{"formula": "CuAlI₄", "sg": "C2/m", "case": "isolated sheet, thickness 1 layer", "xc": "PBE+D3(BJ)", "ionization potential (IP) [eV]": 4.69}
{"formula": "zinc-blende InP", "sg": "F-43m", "case": "(110) surface, 12.4 Å film", "xc": "LDA", "ionization potential (IP) [eV]": 5.33, "observed": "ionisation energy 5.85 eV ((110) face, photoemission)"}
{"formula": "In₂AlP₂As(010) surface", "sg": "Cm", "case": "t_film = 6.2 Å", "xc": "SCAN", "ionization potential (IP) [eV]": 5.50}
{"formula": "Mg3ZnO4", "sg": "P4/mmm", "case": "(110) surface, 8.5 Å film", "xc": "PBEsol", "ionization potential (IP) [eV]": 4.84}
{"formula": "ferroelectric orthorhombic ZrO₂(010) surface", "case": "t_film = 5.1 Å", "xc": "LDA", "ionization potential (IP) [eV]": 7.36}
{"formula": "ordered Ga₀.₅Al₀.₅N(11-20) surface", "sg": "P3m1", "case": "t_film = 9.5 Å", "xc": "LDA", "ionization potential (IP) [eV]": 6.12}
{"formula": "ordered Hf₀.₅Zr₀.₅O₂(110) surface", "sg": "I4₁/a", "case": "t_film = 7.2 Å", "xc": "PBE", "ionization potential (IP) [eV]": 5.94}
{"formula": "ordered InSe₀.₅S₀.₅", "sg": "P-3m1", "case": "isolated sheet, 3-layer slab", "xc": "HSE06", "remark": "doubtful", "ionization potential (IP) [eV]": 6.33}
{"formula": "In₃P₂As(11-20) surface", "sg": "P3m1", "case": "t_film = 6.4 Å", "xc": "PBE", "ionization potential (IP) [eV]": 5.12}
{"formula": "In₂GaAl₃P₃As₃(010) surface", "sg": "Cm", "case": "t_film = 12.1 Å", "xc": "PBEsol+D3(BJ)", "ionization potential (IP) [eV]": 5.25}
{"formula": "SiAs", "case": "isolated sheet", "xc": "PBEsol", "ionization potential (IP) [eV]": 5.34}
{"formula": "InGa₂As₂Sb(11-20) surface", "sg": "P3m1", "case": "t_film = 6.4 Å", "xc": "PBE", "ionization potential (IP) [eV]": 4.89}
{"formula": "As₂Se₃", "sg": "P2₁/c", "case": "isolated sheet, thickness 1 layer", "xc": "LDA", "ionization potential (IP) [eV]": 5.48}
{"formula": "GeAsSe", "sg": "Pnna", "case": "isolated sheet, thickness 1 layer", "xc": "HSE06@PBE", "ionization potential (IP) [eV]": 6.18}
{"formula": "MoSSe", "sg": "P63mc", "case": "sheet, 2 layers", "xc": "PBE+D3(BJ)", "remark": "doubtful", "ionization potential (IP) [eV]": 5.82}
{"formula": "orthorhombic BaH₂(100) surface", "case": "t_film = 16.6 Å", "xc": "PBEsol", "ionization potential (IP) [eV]": 4.58}
{"formula": "GeSe₂(010) surface", "sg": "Fdd2", "case": "t_film = 22.1 Å", "xc": "PBE", "ionization potential (IP) [eV]": 5.73}
{"formula": "chalcopyrite MgSiN₂(110) surface", "sg": "I-42d", "case": "t_film = 4.9 Å", "xc": "HSE06@PBE", "ionization potential (IP) [eV]": 5.91}
{"formula": "3R-CuInO₂(11-20) surface", "case": "t_film = 10.1 Å", "xc": "LDA", "ionization potential (IP) [eV]": 5.05}
{"formula": "ordered Sn₀.₅Ge₀.₅S", "sg": "Pmc2₁", "case": "isolated sheet, 2-layer slab", "xc": "PBE0@PBE", "remark": "doubtful", "ionization potential (IP) [eV]": 5.48}
{"formula": "anhydrite (CaSO4)", "sg": "Cmcm", "case": "(001) surface, 10.5 Å film", "xc": "PBEsol0", "ionization potential (IP) [eV]": 8.77}
{"formula": "Ga₂Al₃As₂Sb₃(010) surface", "sg": "Cm", "case": "t_film = 4.3 Å", "xc": "PW91", "ionization potential (IP) [eV]": 5.09}
{"formula": "Sn2S3Se", "sg": "Pmc21", "case": "sheet, 2 layers", "xc": "rSCAN", "remark": "doubtful", "ionization potential (IP) [eV]": 6.48}
{"formula": "InGaNAs(11-20) surface", "sg": "P3m1", "case": "t_film = 3.5 Å", "xc": "PBE", "ionization potential (IP) [eV]": 5.11}
{"formula": "PbSnSeTe(11-20) surface", "sg": "R3m", "case": "t_film = 4.4 Å", "xc": "PBE", "ionization potential (IP) [eV]": 4.60}
{"formula": "chalcopyrite AgGaS₂(110) surface", "case": "t_film = 6.0 Å", "xc": "PBEsol", "ionization potential (IP) [eV]": 6.01}
{"formula": "PbBr₂", "sg": "Cmce", "case": "isolated sheet, 4-layer slab", "xc": "rev-vdW-DF2", "ionization potential (IP) [eV]": 6.99}
{"formula": "zincblende GaSb(110) surface", "sg": "F-43m", "case": "t_film = 4.4 Å", "xc": "PBE+rVV10L", "ionization potential (IP) [eV]": 4.83, "observed": "ionisation energy 4.79 eV (single crystal, (110) face, 1x1 surface)"}
{"formula": "In₂AlP₃(11-20) surface", "sg": "P3m1", "case": "t_film = 8.1 Å", "xc": "PBEsol", "ionization potential (IP) [eV]": 5.45}
{"formula": "α-LiAlO2", "sg": "R-3m", "case": "(11-20) surface, 4.2 Å film", "xc": "PBEsol", "ionization potential (IP) [eV]": 5.31}
{"formula": "WMo2S6", "sg": "Cm", "case": "sheet, 1 layer", "xc": "r2SCAN+D3(BJ)", "ionization potential (IP) [eV]": 6.08}
{"formula": "TiO2(B)", "sg": "C2/m", "case": "(100) surface, 11.6 Å film", "xc": "revPBE", "ionization potential (IP) [eV]": 7.34, "observed": "TiO2 (anatase, I41/amd): ionisation energy 7.3 eV (valence band maximum relative to vacuum)"}